DFT (PBEsol) gives orthorhombic NbAlCoNi (space group Pmmm) a density of states within about 0.2 eV of the Fermi level of 0.776 states/eV per atom and a mean Fermi velocity of 3.414 10⁵ m/s.
TPSS predicts that orthorhombic VWN2 (space group Pmm2) (+1.6% (001) biaxial strain) has a density of states within about 0.2 eV of the Fermi level of 0.483 states/eV per atom.
DFT (PBEsol) gives TiTaNb2Ru4 (space group Amm2) (at 2 GPa) a density of states within about 0.2 eV of the Fermi level of 0.924 states/eV per atom.
r2SCAN meta-GGA predicts that orthorhombic TaWO4 (space group Cmmm) (remark: doubtful) has a density of states within about 0.2 eV of the Fermi level of 0.439 states/eV per atom.
Measurements on unstrained Pb2FeTaO6 (alloy, R3m) find an ordered moment of 3.08 μB (for Fe, 10 K, neutron powder diffraction). DFT (PBEsol) predicts that orthorhombic lead iron tantalate (space group Pmm2) (+1% (010) biaxial strain) (remark: not the ground state) has a density of states within about 0.2 eV of the Fermi level of 0.211 states/eV per atom, a spin polarisation near the Fermi level of -54.15 % and a largest spin moment on one atom of 3.604 μB.
DFT (PBEsol) gives monoclinic HfTa2Nb2C5 (space group Cm) ((001) biaxial strain, ε_∥ = +1.6%, ε_⊥ = 0) a density of states within about 0.2 eV of the Fermi level of 0.325 states/eV per atom and a mean in-plane stress, positive in tension of 11.64 GPa.
BLYP predicts that ZrTaN2 (space group R-3m) (at 6 GPa) has a density of states within about 0.2 eV of the Fermi level of 0.374 states/eV per atom and a mean Fermi velocity of 8.889 10⁵ m/s.
r2SCAN meta-GGA gives tetragonal In2AsN (space group P-4m2) (remark: doubtful) a density of states within about 0.2 eV of the Fermi level of 0.089 states/eV per atom.